DFT results

Task: estimate the PBE+D3(BJ) result for δ-HAlO2 (space group Pmn2_1) (+1.5% (001) biaxial strain) (remark: doubtful).
Answer: hole eff. mass (directional harmonic avg.) 1.117 m_e

Q: What does r2SCAN give for zinc-blende boron phosphide (under 20 GPa)?
A: The hole eff. mass (directional harmonic avg.) is 0.260 m_e.

Task: estimate the LDA result for ferroelectric sodium nitrite (+0.5% (010) biaxial strain) (remark: doubtful).
Answer: hole eff. mass (directional harmonic avg.) 8.117 m_e

Q: What does PBEsol give for chalcopyrite zinc germanium phosphide?
A: The hole eff. mass (directional harmonic avg.) is 0.185 m_e, the arithmetic mean of the Voigt and Reuss shear moduli is 51.23 GPa, the E_Hill is 127.5 GPa, the C11 is 130.2 GPa and the C12 is 58.90 GPa.
As measured, it has a hole mass of 0.5 m_e (260 to 430 K, transport).

Task: estimate the LDA result for half-Heusler VCoSn (remark: doubtful).
Answer: hole eff. mass (directional harmonic avg.) 1.501 m_e

Task: estimate the PBEsol result for Sr2PBr (space group R-3m).
Answer: hole eff. mass (directional harmonic avg.) 0.673 m_e, arithmetic mean of the Voigt and Reuss shear moduli 20.42 GPa, E_Hill 50.79 GPa, C11 67.60 GPa and C12 19.61 GPa

Q: What does r2SCAN give for B6P (boron subphosphide) (space group R-3m) (-1.2% (0001) biaxial strain) (remark: doubtful)?
A: The hole eff. mass (directional harmonic avg.) is 0.617 m_e.

Task: estimate the RPBE result for Cu2O (cuprous oxide) (space group Pn-3m) (+1% (001) biaxial strain, out-of-plane dimension fixed).
Answer: hole eff. mass (directional harmonic avg.) 0.393 m_e
Experimentally, unstrained Cu2O (Pn-3m) has a hole mass of 0.7 m_e.

Q: What does PBE give for Rb2HgO2 (space group I4/mmm) (same cell size and shape as Cs2HgO2) (remark: doubtful)?
A: The hole eff. mass (directional harmonic avg.) is 2.925 m_e.

Q: What does GLLB-SC give for K2PdC2 (space group P-3m1) (remark: doubtful)?
A: The hole eff. mass (directional harmonic avg.) is 0.745 m_e.

Task: estimate the revPBE result for rock-salt barium sulfide (space group Fm-3m) (+0.75% (111) biaxial strain).
Answer: hole eff. mass (directional harmonic avg.) 0.609 m_e, E_strain 0.810 meV/atom and mean biaxial stress (tension positive) 0.502 GPa

Task: estimate the PBEsol result for cubic zinc telluride.
Answer: hole eff. mass (directional harmonic avg.) 0.184 m_e, arithmetic mean of the Voigt and Reuss shear moduli 24.15 GPa, E_Hill 62.74 GPa, C11 72.93 GPa and C12 41.61 GPa
When ZnTe (F-43m) is measured, the hole mass is 0.6 m_e (zincblende), the shear modulus is 23.5 GPa, the Young's modulus is 61.3 GPa (bulk sample, nanoindentation), the C11 is 71.1 GPa (B3, single crystal, 295 K) and the C12 is 42.3 GPa.